Simulation summary

Task: estimate the DFT-r2SCAN result for orthorhombic Os3IrB4 [Pmm2].
Answer: crystal density 16.10 g cm⁻³, energy above the convex hull of competing phases 20 meV per atom, cohesive energy 7.28 eV/atom and density of states at the Fermi energy 0.22 per eV per atom

Q: What does DFT-r2SCAN give for tetragonal Ag2HgO2 [P43212]?
A: The magnetic moment is 0.00 μ_B/atom.

Task: estimate the DFT-r2SCAN result for monoclinic AlHF2 [C2/c].
Answer: ΔE_f -2.57 eV/atom

Q: What does VASP (PBE-D3) give for SiO2 (framework type CAN) at T = 338 K and p = 8 bar (10% CF4 in N2, emptied to 0.02 bar)?
A: The delta loading is 0.270 mmol/g and the desorption percentage is 84.6 %.

Task: estimate the r²SCAN (on a learned potential's structures, which DFT didn't relax again where its forces were small, with any size correction from that potential's own relaxations) result for Sr4Al6O12Te sodalite (ion: Cu, by: interstitial, directions: 1).
Answer: Cu interstitial migration barrier 1.46 eV

Q: What does DFT-PBE give for the tetragonal CaYPb(001) surface [I4/mmm]?
A: The work function is 2.95 eV.

Q: What does DFT-r2SCAN give for monoclinic K3Cu8S6 [C2/m]?
A: The ΔE_f is -0.61 eV/atom.

Q: What does DFT-r2SCAN give for the orthorhombic BaAg(101) surface [Pnma]?
A: The work function is 2.19 eV.

Task: estimate the DFT-r2SCAN result for tetragonal ThNi2Sn2 [P4/nmm].
Answer: magnetic moment 0.00 μ_B/atom

Q: What does DFT-PBE give for rhombohedral Cs2Ba5Au11Sn2 [R-3m]?
A: The magnetic moment is 0.04 μ_B/atom.

Task: estimate the DFT-r2SCAN result for W9NiC8 [P-6m2].
Answer: crystal density 15.44 g cm⁻³, energy above the convex hull of competing phases 47 meV per atom, cohesive energy 7.74 eV/atom and density of states at the Fermi energy 0.16 per eV per atom

Experimentally, Cs3Cu2I5 (Pnma) has an optical gap of 4.1 eV (300 K, lowest peak of the photoluminescence excitation spectrum).
Q: What does DFT-HSE06 give for orthorhombic Cs3Cu2I5 [Pnma]?
A: The calculated minimum vertical gap between the valence and conduction bands is 3.85 eV.

Q: What does band alignment in G0W0 (on r²SCAN's bands) give for the trigonal LiTlP2S6(0001) surface [P312]?
A: The E_vac − E_VBM at the G0W0 level is 7.25 eV and the electron affinity χ of the lowest-energy surface from G_0W_0 is 5.64 eV.

Task: estimate the DFT-r2SCAN result for HfO2: monoclinic HfO2 with 1 Si and 2 H added, and 1 Hf and 1 O removed, in charge state −2, structure c757c1.
Answer: relative energy (starting structure = 0) -1.69 eV

Task: estimate the r²SCAN+rVV10 result for the (001) surface of Na3TaBr2F6 [P-1].
Answer: surface energy γ 0.16 J m-2

Q: What does an estimate of Ce³⁺'s light (PBEsol ΔSCF and a learned potential's force constants) give for tetragonal SrCaSi2N4 [I-4]?
A: The estimated Ce³⁺ Stokes shift is 0.15 eV and the estimated PL linewidth of each Ce(III) doublet component at T = 300 K is 156 meV.